Crystal & Symmetry & System & Functional & Remark & Result & lab value \\
\hline
SrBaOSe & P4/mmm, no. 123 & P = 4 GPa & DFT (LDA) & - & calculated band gap 1.57 eV & - \\
MoVN$_{2}$ & P3m1, no. 156 & P3m1 ordering, 12% unlike pairs & DFT (PBEsol) & - & calculated band gap 0.00 eV & - \\
AlGaO$_{3}$ & R32, no. 155 & - & DFT (r2SCAN) & doubtful & hole effective mass (harmonic mean over directions) 1.533 m0 & - \\
rutile titania & P4$_{2}$/mnm, no. 136 & P = 6 GPa & DFT (PBE) & without LO-TO splitting & ω$_{max}$(Γ) 802 1/cm & TiO2 (rutile, P42/mnm) at ambient pressure: highest zone-centre phonon 826 cm⁻¹ (B2g, highest Raman-active mode) \\
perovskite rubidium manganese trifluoride & - & -3% biaxial strain parallel to (001) & DFT (PBEsol) & - & electron effective mass 0.47 m0 & - \\
Mo$_{3}$WTa$_{2}$C$_{6}$ & Cm, no. 8 & - & DFT (PBE) & - & minimum first-shell coordination distance d$_{min}$ of Mo 2.119 angstrom; maximum first-shell bond length around molybdenum 2.333 angstrom & - \\
rocksalt niobium mononitride & - & - & PET-MAD-S 1.6 (machine-learned potential) & - & VRH shear modulus G 74.43 GPa; Young's modulus E in the Hill approximation 203.2 GPa; total energy with respect to the I41md structure 206.8 meV atom⁻¹ & shear modulus 165 GPa (Voigt average of elastic constants measured by neutron scattering), Young's modulus 360 GPa (cubic, 298 K) \\
TaCu$_{3}$As$_{2}$I$_{2}$ & Cmm2, no. 35 & -1.5% biaxial strain parallel to (010) & DFT (PBEsol) & - & out-of-plane strain normal to (010) 1.141 % & - \\
MoCrC$_{2}$ & R-3m, no. 166 & -1% biaxial strain parallel to (0001) & rSCAN & - & N(E) within ~0.2 eV of E$_{F}$ 0.443 states/eV per atom; average band velocity magnitude at E$_{F}$ 3.699 10⁵ m/s; degree of spin polarisation around E$_{F}$ 27.94 %; largest local spin magnetic moment μ$_{spin}$ 2.320 μB; energy relative to the unstrained structure 3.173 meV atom⁻¹; mean in-plane normal stress in the tension-positive convention -5.216 GPa & - \\
GaAuO$_{2}$ & P4mm, no. 99 & - & MS2 & - & N(E) within ~0.2 eV of E$_{F}$ 0.408 states/eV per atom; average band velocity magnitude at E$_{F}$ 6.196 10⁵ m/s & - \\
In3Ga2AlP6 & P3m1 & - & HSE06@PBE & - & calculated band gap 1.42 eV & - \\
MoNb$_{3}$S$_{5}$Se$_{3}$ & Cm, no. 8 & - & PBE+D3(BJ) & - & calculated band gap 0.00 eV & - \\
ordered AlSe$_{0.5}$S$_{0.5}$ & - & atomically thin sheet & DFT (r2SCAN) & - & hole effective mass (harmonic mean over directions) 2.268 m0 & - \\
ordered Zr$_{0.25}$Ti$_{1.75}$N & Amm2, no. 38 & under uniaxial strain of -3% in the [001] direction, other dimensions fixed & DFT (PBE) & without LO-TO splitting & ω$_{max}$(Γ) 685 1/cm & - \\
TaCo$_{2}$Ti & P4/mmm, no. 123 & - & DFT (PBEsol) & not the ground state & enthalpy of formation -0.25 eV atom⁻¹ & - \\
NiY & Pm-3m, no. 221 & - & DFT (PBEsol) & - & volume per atom 18.5 Å3/atom & NiY (Pnma): volume 20.34 Å³/atom (diffraction) \\